Simulation summary

r²SCAN gives Mg3O12PbTi4(100) surface in Im-3, No. 204 a surface energy of 1.72 J/m².

the study of doping limits (r2SCAN, against HSE06's band edges) gives AgAl3Au2O6 in C2/m, No. 12 a n-type doping limit below the conduction-band bottom of 1.14 eV and a p-type doping limit above the valence-band top of -1.99 eV.

r²SCAN predicts that a neutral N vacancy in Hf13Mo3N16 in Cmmm has a change of the net moment by a vacancy of 0.00 μB.

r2SCAN+U gives Al3MoO6(01-15) surface in R32, No. 155 a surface energy of 1.98 J/m².

r²SCAN predicts that HgK3Pd8(10-10) surface in P6_3/mmc, No. 194 has a surface energy of 0.76 J/m².

r²SCAN predicts that IrMg2Sr in Cmcm, No. 63 has a density of 5.64 g/cm³, an energy above competing phases of -17 meV/atom, a cohesive energy of 3.41 eV/atom and a states at Fermi level of 0.48 per eV per atom.

r²SCAN gives BaMg2N2 in P-3m1 a net moment of 0.00 μB per atom.

PBEsol, with faces that a learned potential relaxed and DFT didn't predicts that NbN (niobium nitride) in P-62m, No. 189 has a formation energy of a 5 nm particle, from slabs that a learned potential relaxed and DFT didn't of -1.052 eV per atom.

RPBE gives Ag12Au21PdPt2 in P-1, No. 2 (remark: on (100)) a double layer's capacitance in RPBE of 14.4 μF/cm² and a potential of zero charge in RPBE of 0.04 V.

r2SCAN+U predicts that NaVO3 (sodium metavanadate) in R3m, No. 160 has an energy of formation of -2.31 eV per atom. Measurements on NaVO3 (C2/c) find a formation enthalpy of -1148 kJ/mol (298 K, Barin's thermochemical tables).

r²SCAN predicts that Au3Pd2Pt4(001) surface in Immm, No. 71 (slab: large) has an adsorption energy of O by r2SCAN of 2.55 eV, an adsorption energy of OOH by r2SCAN of 4.28 eV and an adsorption energy of O less that of OOH by r2SCAN of -1.73 eV.

r²SCAN gives Hf7O32WZr8(100) surface in I-42m, No. 121 a surface energy of 2.16 J/m².

HSE gives YbAlV2O8 in C2/m a volume of 12.5 Å³ per atom.

r2SCAN+rVV10 gives AcGe2(11-22) surface in P6/mmm, No. 191 a surface energy of 0.79 J/m².

r²SCAN gives Cu4Ga3IrTe8(110) surface in P-4, No. 81 (slab: large) an adsorption energy of H by r2SCAN of -0.61 eV, an adsorption energy of S by r2SCAN of -0.65 eV and an adsorption energy of H less that of S by r2SCAN of 0.03 eV.

HSE gives FMnO4TiY in Pnma, No. 62 a largest atomic moment of 4.18 μB, a magnetisation of 0.00 T and a lead of parallel spins over the best other order of -16 meV per magnetic atom.

r²SCAN gives an interstitial hydrogen atom (H_i) in high-pressure clinoenstatite (magnesium metasilicate) in C2/c, No. 15 a binding energy of one added H atom of -3.02 eV, a volume that one added H atom takes up of 3.3 Å³ and a change of the cell's net moment with one H atom added of 1 μB.

r²SCAN predicts that CdGe4In4N12Zn3 in P1, No. 1 has an energy of formation of -0.19 eV per atom.

r²SCAN gives CuKPtS3 in Cmcm, No. 63 a volume of 20.6 Å³ per atom.

r²SCAN gives Ga3MnRu2 in P4/nmm, No. 129 a net moment of 0.00 μB per atom.

HSE gives CaHfTa2O8 in C2/c an electronic permittivity of 4.07, a lowest optical vibration at Γ of 65 cm⁻¹ and a highest vibration at Γ, with the longitudinal shift of 869 cm⁻¹.

r²SCAN predicts that the (130) surface of Ti4SiN2 in Cmcm has an adsorption energy of H by r2SCAN of -1.35 eV.

r²SCAN gives NiC4N6 in P42/mnm a net moment of 0.18 μB per atom.

r²SCAN gives CsCa2W2ReO12 in C2/c a share of the equilibrium shape on its main form of face of 68 %.